DFT results

PBE+U predicts that Mg2TiGeO6 (space group R3) (remark: doubtful) has an electron effective mass of 1.35 m_0. DFT (PBEsol) predicts that SrCaCu2O4 (space group I4/mmm) has a theoretical bandgap of 0.00 eV. DFT (PBEsol) predicts that W2MoSi6 (space group C222) (uniaxially strained by +1.5% along [100]) has a strain energy per atom of 3.533 meV per atom and an applied uniaxial stress (σ > 0 for tension) of 5.682 GPa. MACE-MPA-0 (machine-learned potential) gives BaHfTi2O7 (space group Imma) (at 16 GPa) a mean atomic volume of 11.7 Å³ per atom. DFT (PBEsol) predicts that polar orthorhombic ZrO2 (-1% (001) biaxial strain) has a hole effective mass m_h* harmonically averaged over directions of 2.012 m_0, a strain energy per atom of 3.436 meV per atom and a mean in-plane stress (negative in compression) of -4.620 GPa. DFT (PBE) gives In2AlN3 (space group P3m1) (-2% biaxial strain in the (0001) plane) (remark: doubtful: the gap is so narrow that the bands may be inverted) a hole effective mass m_h* harmonically averaged over directions of 0.174 m_0. SevenNet-0 (machine-learned potential) predicts that TiTaO4 (space group Cmc2_1) (remark: without LO-TO splitting) has a highest optical phonon frequency at Γ of 840 cm-1. DFT (PBEsol) predicts that HfZrTi2O8 (space group Pmm2) has a ΔH_f of -3.29 eV per atom. DFT (r2SCAN) gives Cd4SSe2Te (space group P3m1) a ΔH_f of -0.69 eV per atom. hybrid DFT (HSE06) predicts that a sheet of Mg2SiSe6S (remark: doubtful) has a conduction band minimum below the vacuum level of 4.52 eV. GW (G0W0@PBE) gives LiCoO2 (space group P6_3mc) (remark: doubtful: differences from other cells or methods may come from unequal k-meshes, smearings or other settings) a theoretical bandgap of 1.96 eV. MACE-MPA-0 (machine-learned potential) gives Pb6ZnSe7 (space group R-3m) (remark: without LO-TO splitting) a highest optical phonon frequency at Γ of 175 cm-1. DFT (PBEsol) predicts that a 2D sheet of Mo2ReS5Se (uniaxial strain ε_xx = -2%, x ∥ shortest lattice vector) has an a-axis length of 3.081 Å, a unit cell dimension b of 16.73 Å, a mean nearest-neighbor separation of 2.382 Å, an out-of-plane distance between the outermost atoms of 3.264 Å, a smallest first-neighbour distance of rhenium of 2.349 Å and a maximum first-shell Re–neighbour separation r_max of 2.519 Å. hybrid DFT (HSE06) predicts that Bi2IrCoO6 (space group P4mm) has a largest local spin magnetic moment μ_spin of 0.479 μB. DFT (PBEsol) predicts that Na2La2Si3O10 (space group I4/mmm) has a bulk elastic modulus of 156 GPa. DFT (LDA) gives cubic LaAlO3 (+0.75% (001) biaxial strain) a strain energy per atom of 1.457 meV per atom and a mean in-plane stress (negative in compression) of 3.123 GPa. PET-OMat-S (machine-learned potential) gives MgZn7O8 (space group Pm) (-0.8% uniaxial strain along [010]) a strain energy per atom of 0.281 meV per atom and an applied uniaxial stress (σ > 0 for tension) of -0.950 GPa. MACE-MPA-0 (machine-learned potential) gives Zr4Ta4SiCN4 (space group C222) (remark: without LO-TO splitting) a highest optical phonon frequency at Γ of 666 cm-1. DFT (PBE) gives CoAs (space group Pnma) (-1.5% (001) biaxial strain) a mean atomic volume of 13.3 Å³ per atom. Measurements on unstrained CoAs (Pnma) find a volume of 13.52 Å³/atom (diffraction). DFT (PBE) gives ordered Ga0.5Al0.5Sb (space group P-4m2) a mean atomic volume of 30.3 Å³ per atom. HSE06@PBE predicts that ordered Cd0.75Zn0.25Se (space group Pm) (uniaxially strained by +2.4% along [100]) has a theoretical minimum direct band gap of 1.392 eV. DFT (PBE) gives NbNiCu2 (space group F-43m) a ΔH_f of 0.00 eV per atom. PBE+U gives Sr2WCrO6 (space group Fmmm) a largest local spin magnetic moment μ_spin of 2.830 μB. DFT (PBEsol) predicts that 10H-ZnS (space group P63mc) (-3% uniaxial strain along [11-20]) has an avg. transverse strain ε_T of 0.894 %. MACE-MPA-0 (machine-learned potential) gives TaCuAl (space group Cmmm) a softest optical mode frequency at q = 0 (negative if unstable) of 90.20 cm-1. MACE-MPA-0 (machine-learned potential) predicts that AuO2 (space group I4_1/amd) (remark: doubtful: it includes the strain energy of another functional's geometry) has an energy relative to the Cmcm phase of 10.18 meV per atom. PET-OMat-S (machine-learned potential) gives bcc Ta a bulk elastic modulus of 187 GPa. In the lab, it shows a bulk modulus of 200 GPa (298 K, isothermal). DFT (PBEsol) gives HfVMo2N4 (space group Pmm2) a mean atomic volume of 9.8 Å³ per atom. revPBE+U+D4 gives Mg2ZnO3 (space group P-3m1) (+2% (0001) biaxial strain) (remark: doubtful) a hole effective mass m_h* harmonically averaged over directions of 1.804 m_0. DFT (r2SCAN) predicts that double perovskite Rb2AgSbBr6 (with the lattice vectors of K2AgSbBr6) has an electron effective mass of 0.28 m_0. SevenNet-l3i5 (machine-learned potential) predicts that Cs2TlBiI6 (space group Fm-3m) has a mean atomic volume of 52.7 Å³ per atom. DFT (LDA) gives ordered InP0.5Sb0.5 (space group P-4m2) ([100], [001] shear strain component = +3.6%) (remark: without LO-TO splitting) a highest optical phonon frequency at Γ of 290 cm-1.